First-principles data

Compound; Space group; Functional; Remark; Result; lab value
tetragonal dimanganese antimonide; -; r2SCAN+D4; -; "cell length a 4.113 Å; lattice constant c 6.532 Å"; a = 4.086, c = 6.57 Å (Cu2Sb type)
delta-dinickel silicide; -; HSE06+D3; -; "cell length a 4.945 Å; b-axis length 3.611 Å; lattice constant c 6.866 Å"; a = 7.061, b = 4.992, c = 3.741 Å (orthorhombic Co2Si-type, 300 K, Pbnm setting, powder x-ray diffraction, on the paper's own axes)
Sn₂Na₃ClF₆; R3̄c; optB88-vdW; -; "cell length a 5.734 Å; lattice constant c 43.315 Å"; a = 5.741, c = 43.503 Å (296 K, X-ray diffraction)
HoCoO3; Pnma; AM05; -; "cell length a 5.434 Å; b-axis length 7.274 Å; lattice constant c 5.041 Å"; a = 5.416, b = 7.375, c = 5.144 Å (diffraction, on the paper's own axes)
VAgRb₂S₄; Fddd; RPBE; -; "cell length a 5.950 Å; b-axis length 14.251 Å; lattice constant c 24.779 Å"; a = 5.82, b = 13.359, c = 23.184 Å (diffraction, on the paper's own axes)
TlAgSe2; P-31m; LDA; it relaxed far from the starting structure; "cell length a 10.015 Å; lattice constant c 7.265 Å"; a = 9.7, c = 8.25 Å (diffraction)
orthorhombic calcium silicon nitride; -; r2SCAN+rVV10; -; "cell length a 5.101 Å; b-axis length 10.159 Å; lattice constant c 14.790 Å"; a = 5.123, b = 10.207, c = 14.823 Å (150 K, diffraction, on the paper's own axes)
orthorhombic divanadium carbide; -; r2SCAN0; -; "cell length a 4.427 Å; b-axis length 5.775 Å; lattice constant c 4.918 Å"; a = 4.567, b = 5.744, c = 5.026 Å (diffraction, on the paper's own axes)